crystal	symmetry	case	functional	remark	result	expt.
WMoS4	P-6m2	-	r2SCAN+rVV10	-	cell volume per atom 18.1 Å^3/atom	-
rhombohedral CaCeRu2O6	R32	at 2 GPa	DFT (r2SCAN)	-	magnetic moment 0.20 μ_B/atom	-
hexagonal NiCu	P-6m2	-	DFT (PBE)	-	mean magnitude of the group velocity on the Fermi surface 3.275 10⁵ m/s; direction-averaged Drude plasma frequency 5.271 eV; in-plane Drude plasma frequency 5.648 eV; free-carrier plasma energy in the c direction 4.424 eV; direction-averaged ρλ 6.954 10⁻¹⁶ Ω m²; basal-plane resistivity scaling figure of merit (ρ0λ) 5.873 10⁻¹⁶ Ω m²	-
Sb2Se2Te	-	sheet, +1.5% uniaxial strain in its plane, at right angles to a shortest lattice vector	r2SCAN+D4	-	electron affinity 4.75 eV	-
rhombohedral germanium(IV) oxide (GeO2)	R32	-	PET-OMAD-S (machine-learned potential)	-	lowest q = 0 optical phonon frequency ν_opt (minus sign if imaginary) -62.93 cm^-1	-
orthorhombic NaLi2F3	Immm	at 4.5 GPa	DFT (PBEsol)	without LO-TO splitting	ω_max(Γ) 466 cm^-1	-
tetragonal TiTa2Nb2N5	I4/mmm	-	DFT (PBEsol)	doubtful	D(E) averaged from about 0.2 eV below to about 0.2 eV above EF 0.469 states/eV per atom	-
tetragonal ordered Cs0.6K0.4Cl	P4/mmm	-	DFT-LDA	-	cell volume per atom 28.6 Å^3/atom	-
C54 RuAl2	-	-	PET-OMat-S (machine-learned potential)	-	cell volume per atom 14.1 Å^3/atom	-
hexagonal AlNbC2	P-6m2	-	MACE-MPA-0 (machine-learned potential)	-	cell volume per atom 12.6 Å^3/atom	-
HfVO4	I-4m2	spins alternating (001) planes	DFT (PBEsol)	-	magnetic moment 0.00 μ_B/atom	-
rhombohedral NbGe2Sb	R3m	-	RPBE	-	D(E) averaged from about 0.2 eV below to about 0.2 eV above EF 0.685 states/eV per atom; mean magnitude of the group velocity on the Fermi surface 3.146 10⁵ m/s	-
tetragonal Fe2CoB	I-4	-	DFT (PBE)	-	cell volume per atom 9.6 Å^3/atom	-
monoclinic Ga2GeSiO7	Cm	-	DFT (PBE)	-	CBM effective mass 0.32 m_0	-
tetragonal CrNbN2	P4/mmm	+1.6% uniaxial strain along [001]	DFT (PBEsol)	-	D(E) averaged from about 0.2 eV below to about 0.2 eV above EF 0.462 states/eV per atom; mean magnitude of the group velocity on the Fermi surface 5.895 10⁵ m/s; spin polarization near EF 5.83 %; largest on-site spin moment 2.165 μ_B; strain-induced change in total energy 4.856 meV atom⁻¹; stress along the uniaxial loading direction (positive for tension) 9.503 GPa	-
rhombohedral Hg3Zn2Se2Te3	R3m	-	Stillinger-Weber (force field)	-	elastic tensor component C44 17.83 GPa	-
trigonal ordered Ge0.5Si0.5O2	P321	-2.4% biaxial strain in the (0001) plane	DFT (PBE)	-	cell volume per atom 16.6 Å^3/atom	-
L12 SnNi3	-	-	MACE-MPA-0 (machine-learned potential)	-	ΔEf -0.18 eV per atom	SnNi3 (P63/mmc): formation enthalpy = -93.8 kJ/mol, or -0.243 eV per atom
vacancy-ordered double perovskite K2PtBr6	Fm-3m	-1.5% biaxial strain in the (001) plane	HSE06@PBE	-	theoretical Eg 1.67 eV	-
Hf2GeO6	Immm	-	HSE06@PBE	-	theoretical Eg 2.14 eV	-
MoAg	Cmmm	+1.6% biaxial strain in the (001) plane	DFT (PBE)	-	theoretical Eg 0.00 eV	-
half-Heusler ErNiSb	F-43m	-2.25% biaxial strain in the (001) plane, other dimensions held	DFT (r2SCAN)	-	magnetic moment 1.00 μ_B/atom	-
Hf2ZrTiN4Br4	-	sheet, +1.5% biaxial strain in its plane	DFT (r2SCAN)	-	strain-induced change in total energy 5.966 meV atom⁻¹; mean in-plane 2D stress (positive = tensile) 2.742 N/m	-
monoclinic ZrPtS4	C2/m	-	optB88-vdW	-	CBM effective mass 0.39 m_0	-
CoPd2Ni3	C2	-2% uniaxial strain along [001]	DFT (PBEsol)	-	magnetic moment 0.74 μ_B/atom	-
rhombohedral ordered Ga0.5Al1.5O3	R-3	-	DFT (PBE)	-	unit-cell edge length a 4.872 angstrom; c-axis lattice parameter 26.52 angstrom; ρ 4.508 g/cc; mean NN distance 1.883 angstrom; min. Al–1NN distance 1.876 angstrom; longest Al bond length in the first coordination shell 2.027 angstrom	-
orthorhombic Sb2GaPAs2	Imm2	-	DFT (PBEsol)	-	cell volume per atom 26.7 Å^3/atom	-
rhombohedral Mg2PCl	R3m	+1.2% biaxial strain in the (0001) plane	DFT (PBE)	without LO-TO splitting	ω_max(Γ) 388 cm^-1	-
InGaS2	R3m	+2% biaxial strain in the (0001) plane	PBE+D3(BJ)	-	cell volume per atom 24.3 Å^3/atom	-
trigonal BiTaS2Se2	P3m1	at 1.5 GPa	r2SCAN+rVV10	-	D(E) averaged from about 0.2 eV below to about 0.2 eV above EF 0.664 states/eV per atom	-
trigonal Sn2GePb	P3m1	-2% uniaxial strain along [0001]	PET-MAD-S 1.6 (machine-learned potential)	-	cell volume per atom 33.4 Å^3/atom	-
tetragonal Sc2GaN3	I4/mmm	on the lattice of Sc2AlN3	PET-MAD-S 1.6 (machine-learned potential)	-	bulk modulus B0 234 GPa	-